At the DFT (PBEsol) level, tetragonal ZnMgO$_{2}$ (#123) shows a B$_{0}$ of 173 GPa.
At the WC level, wurtzite AlN (P63mc) (-2% biaxial strain in the (0001) plane) shows a hole conductivity effective mass (directional harmonic mean) of 0.885 m₀.
At the DFT (PBEsol) level, hexagonal AuLuGe (#186) (+3% biaxial strain in the (0001) plane) shows a DOS within ~0.2 eV of E$_{F}$ of 0.172 states/eV per atom, a directionally averaged bare plasma frequency of 1.910 eV, an in-plane Drude plasma frequency of 2.121 eV, an intraband plasma frequency ω$_{p}$ (E ∥ c) of 1.397 eV, a direction-averaged ρλ of 68.59 10⁻¹⁶ Ω m² and an ab-plane ρ × λ of 58.32 10⁻¹⁶ Ω m².
At the DFT (PBEsol) level, tetragonal AlGaSb$_{2}$ (#115) (at 4 GPa) shows a ΔV/V$_{0}$ of -6.303 %.
According to MS2, Cd4Se3S (P-43m) (remark: doubtful: it includes the strain energy of another functional's geometry) has a formation energy from the elements of -0.6 eV per atom.
According to DFT (PBEsol), cubic Sn$_{3}$Au (#221) (remark: doubtful) has a DOS within ~0.2 eV of E$_{F}$ of 0.372 states/eV per atom.
At the DFT (PBEsol) level, hexagonal W$_{2}$TiN$_{3}$ (#187) shows an average volume per atom of 10 Å^3/atom.
According to DFT (PBE), cubic La$_{3}$Li (#221) (remark: doubtful: the cell and its end members may not have kept one structure) has a mixing enthalpy (reference states: La and Li, both in space group Fm$\bar{3}$m) of 130.1 meV atom⁻¹.
At the DFT (PBE) level, orthorhombic Pd$_{4}$SrBaAs$_{4}$ (#65) shows a DOS within ~0.4 eV of E$_{F}$ of 0.443 states/eV per atom.
According to DFT (PBE), tetragonal LiTi$_{2}$ (#139) has a DOS within ~0.2 eV of E$_{F}$ of 0.826 states/eV per atom, an average Fermi velocity of 2.896 10⁵ m/s, a directionally averaged bare plasma frequency of 3.486 eV, an in-plane Drude plasma frequency of 3.299 eV, an intraband plasma frequency ω$_{p}$ (E ∥ c) of 3.832 eV and a direction-averaged ρλ of 15.26 10⁻¹⁶ Ω m².
When NbP (I41md) at ambient pressure is measured, the band gap is 0 eV (a metal, no gap). At the DFT (LDA) level, tetragonal niobium phosphide (#109) (at 6 GPa) shows a theoretical band-gap energy of 0.0 eV.
According to DFT (r2SCAN), rock-salt TiC (Fm-3m) (at 3 GPa) (remark: doubtful) has a dimensionless electron–phonon coupling λ$_{el}$-ph of 0.202.